DFT results

With DFT-PBEsol, we obtain for Ti3WAlCo in Amm2 a ΔHf of -0.2 eV/atom. With DFT (r2SCAN), we obtain for tetragonal CdCrSi₄O₁₀ in P4/ncc a bulk modulus K of 120 GPa. With rev-vdW-DF2, we obtain for monoclinic InGeS₃ in C2/m a theoretical energy gap of 0.6 eV. Calculations on tetragonal TaRhAu in I4mm with N12 yield a ΔHf of -0.3 eV/atom. With r2SCANh, we obtain for hexagonal rubidium hexafluoromanganate(IV) (Rb₂MnF₆) in P6₃mc (alternating spin-up and spin-down (0001) planes) a net magnetization of 0.0 μB/atom. With evGW0@r2SCAN, we obtain for Ba2LaTaO6 in R-3 a theoretical smallest direct gap of 5.606 eV. With DFT (r2SCAN), we obtain for monoclinic aluminum niobate in C2/m (+4.5% [100]/[010] shear strain) a theoretical smallest direct gap of 4.239 eV. Calculations on NiCu4 in P42/m with DFT (r2SCAN) (remark: doubtful: it includes the strain energy of another functional's geometry) yield a ΔHf of 0.0 eV/atom. With DFT-PBEsol, we obtain for monoclinic Cd₂Al₃GaTe₈ in C2 (at the lattice parameters of Mg₂Al₃GaTe₈) an effective mass of electrons of 0.41 mₑ. With DFT-PBEsol, we obtain for monoclinic Fe₂Pt in C2/m (P = 9 GPa) a unit cell dimension a of 8.854 Å, a unit-cell edge length b of 2.738 Å, a lattice constant c of 6.514 Å, a crystal density of 13.79 g cm⁻³, a nearest-neighbor distance averaged over all atoms of 2.457 Å and a shortest bond length from Fe to its first coordination sphere of 2.393 Å. With BLYP+D3(BJ), we obtain for triclinic Al₃AuO₆ in P1̄ (P = 2 GPa) a hole effective mass mh* harmonically averaged over directions of 2.078 mₑ. With DFT (r2SCAN), we obtain for CoNi2Ga in P4/mmm a mean atomic volume of 11 Å³/atom. With hybrid DFT (HSE06), we obtain for Cu5Ge in R32 an electronic density of states near the Fermi level (within about 0.2 eV) of 0.226 states/eV per atom. Calculations on monoclinic LuCrO₄ in C2/c with DFT-PBEsol (remark: doubtful: it relaxed to a cell whose proportions differ from the given one's by over 8%) yield an electronic density of states near the Fermi level (within about 0.4 eV) of 0.340 states/eV per atom, a spin polarization P close to the Fermi level of 95.62 % and a largest atomic spin magnetic moment of 0.931 μ_B. With DFT (LDA), we obtain for cubic CoNiSn in F4̄3m (remark: not the ground state) a theoretical energy gap of 0.0 eV. Calculations on monoclinic InSH in Pm (under uniaxial strain of -1% in the [001] direction) with SCAN+rVV10 yield a hole effective mass mh* harmonically averaged over directions of 2.441 mₑ. With DFT-PBEsol, we obtain for trigonal In₅GaP₃Sb₃ in P3m1 (under uniaxial strain of +1.2% in the [0001] direction) a theoretical energy gap of 0.0 eV. With hybrid DFT (HSE06), we obtain for cubic vanadium monosulfide (VS) in F4̄3m (remark: doubtful: it includes the strain energy of another functional's geometry) a ΔHf of -1.1 eV/atom. In experiments on VS (B8, P63/mmc), the formation enthalpy is -188 kJ/mol, or -0.974 eV/atom (298 K). Calculations on a 2D form of C₃NH₅Br with rev-vdW-DF2 yield a theoretical energy gap of 3.9 eV. With hybrid DFT (HSE06), we obtain for CoSb2-type iridium pernitride (under uniaxial strain of -1% in the [010] direction) a maximum distance from Ir to its first-shell neighbors of 2.091 Å and a ⟨ε⊥⟩ of 0.132 %. With HSE12s, we obtain for monoclinic LiIn₂Se₃I in Cm a theoretical smallest direct gap of 2.322 eV. With DFT (LDA), we obtain for orthorhombic lead sulfide (PbS) in Cmcm (P = 8 GPa) an absorption edge at α = 10 μm⁻¹ of 1.490 eV, a reflectance (589 nm) of 51.33 %, a real part of the complex refractive index at 589 nm of 5.335, a k at 589 nm of 1.928, a real part of the complex refractive index at 193 nm of 1.087 and a k at 193 nm of 2.187. When PbS (Fm-3m) at ambient pressure is measured, the refractive index is 4.19 (at 6000 nm). With HSE12s, we obtain for orthorhombic Ca₂MnSe₃ in Cmcm (without spin polarization) (remark: doubtful: it includes the strain energy of another functional's geometry) an energy difference ΔE with respect to the ferromagnetically initialised state of 5159 meV per Mn atom. Calculations on C2H12N12O4 in C2/c (at 4 GPa) with HSE06+D3 yield a unit cell dimension a of 19.85 Å, a unit-cell edge length b of 4.007 Å, a lattice constant c of 14.42 Å, a crystal density of 1.836 g cm⁻³, a nearest-neighbor distance averaged over all atoms of 1.130 Å and a shortest bond length from O to its first coordination sphere of 0.987 Å. Experimentally, C2H12N12O4 (C2/c) has a = 20.62, b = 4.31, c = 15.051 Å (173 K, X-ray diffraction, on the paper's own axes). With HSE06+D3, we obtain for orthorhombic AlSeCl in Pmmn (P = 1 GPa) (remark: doubtful: two programs disagree under rev-vdW-DF2) a theoretical energy gap of 2.1 eV. Calculations on cubic Bi₂Ta₂O₇ in Fd3̄m with optB86b-vdW yield a theoretical energy gap of 0.0 eV. Calculations on LaGa2 in P6/mmm with HISS yield an electronic density of states near the Fermi level (within about 0.2 eV) of 0.377 states/eV per atom and an average electron speed at the Fermi level of 6.463 10⁵ m/s. With evGW@r2SCAN, we obtain for monoclinic C₄H₈N₂S₃ in P2₁ (P = 3 GPa) a theoretical smallest direct gap of 3.755 eV. Calculations on hexagonal Gd₃MgCd₁₂ in P6̄m2 with DFT-PBEsol yield a mean atomic volume of 22 Å³/atom. Calculations on rhombohedral Cd₅SSeTe₃ in R3m (+3% equibiaxial strain in (0001)) with hybrid DFT (HSE06) yield an out-of-plane strain normal to (0001) of -2.271 %. With DFT-PBEsol, we obtain for C40 TiSi2 in P6222 (+2% biaxial strain in the (10-10) plane) a mean atomic volume of 14 Å³/atom. When unstrained TiSi2 (Fddd) is measured, the volume is 14.14 Å³/atom (diffraction). Calculations on trigonal PbHgZn₂Te₄ in P3m1 with DFT (LDA) yield a hole effective mass mh* harmonically averaged over directions of 0.452 mₑ.